{"compound": "calcium chromium oxide CaCrO4", "space_group": "I4_1/amd", "method": "mBJ", "computed minimum vertical band gap [eV]": 2.931}
{"compound": "In3PAs2", "space_group": "I-4m2", "measured": "In3PAs2 (alloy, F-43m): band gap = 0.7 eV (0 K, transmission edge and photoluminescence)", "method": "HSE", "computed minimum vertical band gap [eV]": 0.897}